Calculated properties

YCl [R-3m, no. 166], 2D sheet, N = 2 layers by vdW-DF-cx => near-Fermi-level density of states (DOS, window half-width ≈ 0.2 eV) 1.803 states/eV per atom
(11-20) NiCoAs2 surface [P-3m1, no. 164], slab thickness = 3.6 Å by vdW-DF-C09 => near-Fermi-level density of states (DOS, window half-width ≈ 0.2 eV) 0.548 states/eV per atom
NiAl, (110) film, about 10 Å thick, with Sn for the outermost Al by DFT-PBEsol => near-Fermi-level density of states (DOS, window half-width ≈ 0.2 eV) 0.544 states/eV per atom
(100) Mo2Ti2CN surface [I-4m2, no. 119], slab thickness = 6.3 Å by DFT (LDA) => near-Fermi-level density of states (DOS, window half-width ≈ 0.2 eV) 0.844 states/eV per atom
(100) PtRu3 surface [Imm2, no. 44], slab thickness = 4.1 Å by DFT-PBEsol (remark: doubtful) => near-Fermi-level density of states (DOS, window half-width ≈ 0.2 eV) 1.528 states/eV per atom
(11-20) 6R-CaSi2 surface, slab thickness = 5.8 Å by r2SCAN+rVV10 => near-Fermi-level density of states (DOS, window half-width ≈ 0.2 eV) 0.416 states/eV per atom
L12-ordered PtFe3 by DFT-PBEsol => near-Fermi-level density of states (DOS, window half-width ≈ 0.2 eV) 1.106 states/eV per atom, spin polarization around the Fermi energy -45.39 %, highest spin moment of any atom 2.620 Bohr magnetons; vs experiment: ordered moment 2.7 μB (for Fe)
(11-20) MoZrN2 surface [P-6m2, no. 187], slab thickness = 8.9 Å by DFT-PBEsol => near-Fermi-level density of states (DOS, window half-width ≈ 0.2 eV) 0.660 states/eV per atom
Al3CuPr [I4mm, no. 107] by DFT-PBEsol => near-Fermi-level density of states (DOS, window half-width ≈ 0.2 eV) 1.772 states/eV per atom, spin polarization around the Fermi energy 82.40 %, highest spin moment of any atom 1.924 Bohr magnetons
VO2(R), (100) facet, slab thickness = 9.2 Å by DFT-PBE => near-Fermi-level density of states (DOS, window half-width ≈ 0.2 eV) 0.402 states/eV per atom, spin polarization around the Fermi energy 97.86 %, highest spin moment of any atom 1.373 Bohr magnetons
Bi3Se4 [R-3m, no. 166], 2D sheet, N = 2 layers by LDA (VWN) => near-Fermi-level density of states (DOS, window half-width ≈ 0.2 eV) 0.357 states/eV per atom
FeSi-type MnSi by DFT-PBE => near-Fermi-level density of states (DOS, window half-width ≈ 0.2 eV) 0.605 states/eV per atom, spin polarization around the Fermi energy -54.59 %, highest spin moment of any atom 1.023 Bohr magnetons; vs experiment: ordered moment 0.4 μB (B20, for Mn, approximate, helical ordered state)
(110) SnSi2 surface [I4_1/amd, no. 141], slab thickness = 5.2 Å by DFT-r2SCAN => near-Fermi-level density of states (DOS, window half-width ≈ 0.2 eV) 0.531 states/eV per atom
(100) orthorhombic RuB2 surface, slab thickness = 10.0 Å by DFT (LDA) => near-Fermi-level density of states (DOS, window half-width ≈ 0.2 eV) 0.296 states/eV per atom
(001) YGe3 surface [Cmcm, no. 63], slab thickness = 7.8 Å by DFT-r2SCAN => near-Fermi-level density of states (DOS, window half-width ≈ 0.2 eV) 0.361 states/eV per atom
(10-10) NbTi2N3 surface [P-3m1, no. 164], slab thickness = 7.8 Å by DFT-PBEsol => near-Fermi-level density of states (DOS, window half-width ≈ 0.2 eV) 0.532 states/eV per atom